Q: What does MS2 give for Si2N2O (Cmc21)?
A: The computed widest gap near the Fermi level is 5.397 eV and the computed gap between filled and empty levels is 5.397 eV.

Q: What does GGA-PBE give for Si6CGe5 (P3m1)?
A: The lattice constant a is 3.846 Å and the lattice constant c is 18.88 Å.

Q: What does GGA-PBEsol give for the (010) surface of Ta2NbWMo2 (Cmm2) (9.2 Å film) (remark: doubtful)?
A: The density of states within about 0.2 eV of the Fermi level is 0.846 states/eV per atom.

Q: What does GGA-PBEsol give for neutral antisite gallium on the aluminum sublattice (site 2 of 3) in ordered Ga0.5Al1.5O3 (R3) (supercell size: 40 atoms, reference: pure elements)?
A: The formation energy is 3.0 eV.

Experimentally, undoped MnSe (NaCl type, Fm-3m) has a band gap of 2.5 eV.
Q: What does GGA-PBEsol give for substitutional chlorine on the selenium site in MnSe (R-3m) (1 out of 14)?
A: The computed widest gap near the Fermi level is 0.530 eV and the computed gap between filled and empty levels is 0.000 eV.

Q: What does optB86b-vdW give for neutral interstitial hydrogen in tetragonal ZrH2 (24-site supercell)?
A: The density of states within about 0.4 eV of the Fermi level is 0.264 states/eV per atom.

Experiment gives MnPtSb (F-43m) a net moment of 1.37 μB/atom (at 2 K, by SQUID magnetometry, on a single crystal).
Q: What does r²SCAN+rVV10 give for C1b MnPtSb?
A: The net magnetic moment is 1.4 μB/atom.

Task: estimate the r²SCAN result for a sheet of MgPbO2 (P4mm) (2 layers) (remark: doubtful).
Answer: ionization energy 4.3 eV

Q: What does r²SCAN give for a neutral germanium vacancy in Pb3C2Ge (P3m1) (supercell size: 24 atoms, reference: pure elements)?
A: The formation energy is -1.2 eV.

Task: estimate the GGA-PBE result for the (11-20) surface plane of Cu4Al3 (R-3m) (5.4 Å thick film).
Answer: density of states within about 0.2 eV of the Fermi level 0.415 states/eV per atom

As measured, Bi2O2Se (I4/mmm) has a formation enthalpy of -438 kJ/mol (give or take 0.035, at 298 K, from decomposition pressures).
Q: What does LAK give for Bi2O2Se (I4/mmm) (remark: doubtful: it includes the strain energy of another functional's geometry)?
A: The formation energy is -1.1 eV/atom.

In the lab, bulk ScN (rock-salt, Fm-3m) shows a smallest direct gap of 2.1 eV.
Q: What does GGA-PBEsol give for the (001) surface plane of rocksalt ScN (6.8 Å thick film) (remark: doubtful: the gap is so narrow that the bands may be crossed or inverted)?
A: The computed smallest direct gap is 0.100 eV.